Calculated properties

Q: What does HSE06 hybrid DFT give for V4AuSnC2 (P-6m2)?
A: The heat of formation is -0.43 eV per atom.

Task: estimate the HSE06 hybrid DFT result for BiScLi2Te4 (P2/m).
Answer: lowest zone-centre optic mode frequency (negative when imaginary) 35.67 cm⁻¹

Task: estimate the r2SCAN meta-GGA result for perovskite AlTi3C (under uniaxial strain of +2.25% in the [110] direction).
Answer: lowest zone-centre optic mode frequency (negative when imaginary) 211.7 cm⁻¹

Q: What does HSE06 hybrid DFT give for ordered Mg0.25Hg0.75S0.5Te0.5 (Pm)?
A: The calculated smallest direct gap is 0.421 eV.

Task: estimate the r2SCAN meta-GGA result for ordered Hf0.5Ti0.5B2 (P6/mmm) (superlattice with 2/2 periodicity) (remark: doubtful: the average over energy may be far from the value at the Fermi level itself, and can even change the other way).
Answer: DOS within ~0.4 eV of EF 0.115 states/eV per atom

Task: estimate the DFT-LDA result for rock-salt TaC (under uniaxial strain of +3% in the [110] direction).
Answer: DOS within ~0.2 eV of EF 0.313 states/eV per atom, mean magnitude of the group velocity on the Fermi surface 9.366 10⁵ m/s, polarization-averaged intraband plasma energy 8.216 eV, ρ0λ averaged over transport directions 7.000 10⁻¹⁶ Ω m² and σ (uniaxial, tension positive) 13.98 GPa
When unstrained TaC (Fm-3m) is measured, the plasma energy is 7.9 eV (fit to optical phase data).

Q: What does r2SCAN meta-GGA give for Ti2SnPtSe8 (P2/m) (remark: doubtful: it includes the strain energy of another functional's geometry)?
A: The heat of formation is -0.79 eV per atom.

Q: What does GGA-PBEsol give for half-Heusler CdNaAs?
A: The heat of formation is -0.32 eV per atom.

Task: estimate the MACE-MPA-0 (machine-learned potential) result for Ti2MoC (C2/m).
Answer: heat of formation -0.45 eV per atom

Q: What does HSEsol give for PbZnTi2 (P4/mmm)?
A: The lowest zone-centre optic mode frequency (negative when imaginary) is 131.6 cm⁻¹.

Q: What does GGA-PBEsol give for GaCoMnTa (F-43m)?
A: The V/N is 12.6 Å³ per atom.

Task: estimate the GGA-PBEsol result for VFeSb (F-43m) (+0.5% uniaxial strain along [001]).
Answer: lowest zone-centre optic mode frequency (negative when imaginary) 217.1 cm⁻¹, average κL at 300 K 23.16 W/(m·K), κL perpendicular to c at 300 K 23.12 W/(m·K), c-axis component of the lattice thermal conductivity tensor at 300 K 23.25 W/(m·K) and average lattice thermal conductivity of the isotopically pure crystal at 300 K 23.38 W/(m·K)
Measurements on unstrained VFeSb (half-Heusler, F-43m) find a thermal conductivity of 13 W/(m K) (298 K).

Q: What does rMS-RPBEl give for Cu2V2C (R-3m)?
A: The DOS within ~0.2 eV of EF is 0.760 states/eV per atom.

Task: estimate the HSE06 hybrid DFT result for VAg2CdS4 (I-4).
Answer: largest atomic spin magnetic moment 1.003 Bohr magnetons

Q: What does HSE06 hybrid DFT give for ScTi2PtN (I4/mcm) (remark: doubtful: it includes the strain energy of another functional's geometry)?
A: The heat of formation is -1.45 eV per atom.

Task: estimate the BEEF-vdW result for Mg2LaHgP3 (P63/mmc).
Answer: heat of formation -0.70 eV per atom

Task: estimate the r2SCAN meta-GGA result for MgBa2N6C6O6 (R-3).
Answer: lowest zone-centre optic mode frequency (negative when imaginary) 84.87 cm⁻¹

Q: What does WC give for RuTi2Hf2 (R-3m)?
A: The heat of formation is -0.37 eV per atom.

Q: What does B1WC give for Al3P2As (Imm2)?
A: The calculated smallest direct gap is 2.333 eV.

Task: estimate the optB86b-vdW result for AgPdZrMg (F-43m).
Answer: DOS within ~0.2 eV of EF 0.797 states/eV per atom and mean magnitude of the group velocity on the Fermi surface 3.942 10⁵ m/s

Task: estimate the GGA-PBEsol result for ScAgGaSn (Pmmm) (remark: without LO-TO splitting).
Answer: ω_max(Γ) 240 cm⁻¹

Task: estimate the HSE06 hybrid DFT result for ordered Sn0.5Ge0.125Si0.375 (R3m) (remark: doubtful).
Answer: calculated smallest direct gap 0.339 eV

Q: What does r2SCAN-L give for ZrNi6P4 (P-6m2) (remark: doubtful: it includes the strain energy of another functional's geometry)?
A: The heat of formation is -0.60 eV per atom.

Task: estimate the AM05 result for CdTl2GeS4 (I-42m).
Answer: V/N 24.6 Å³ per atom

Q: What does GGA-PBEsol give for H4CrO2Br2 (C2/m)?
A: The largest atomic spin magnetic moment is 3.191 Bohr magnetons.

Task: estimate the MACE-MPA-0 (machine-learned potential) result for Ta2MgO6 (C2/m) (remark: without LO-TO splitting).
Answer: ω_max(Γ) 847 cm⁻¹

Task: estimate the LC-ωPBE result for AlSb (P42/mnm) (under uniaxial strain of -1% in the [110] direction).
Answer: V/N 29.3 Å³ per atom
When unstrained AlSb (F-43m) is measured, the volume is 28.86 Å³/atom (diffraction).

Q: What does DFT-LDA give for Zn5AgNi (P4/mmm)?
A: The DOS within ~0.2 eV of EF is 0.362 states/eV per atom.

Task: estimate the GGA-PBEsol result for Al2InTi3 (P4/mmm).
Answer: ρ(300 K) 18.1 micro-ohm cm

Task: estimate the HISS result for Ag2CuCoSr4N2 (I4/mmm).
Answer: DOS within ~0.2 eV of EF 0.352 states/eV per atom, spin polarisation of the electronic states near the Fermi level -15.93 % and largest atomic spin magnetic moment 1.848 Bohr magnetons

Task: estimate the PBEsol+DMFT result for Sn2Mn2Ca (I4/mmm).
Answer: maximum PM-phase persistent d-shell moment 3.357 Bohr magnetons and max. instantaneous d moment 3.531 Bohr magnetons

Q: What does r2SCANh+SOC give for AgRbSb2S4 (C2)?
A: The calculated band gap Eg is 1.86 eV.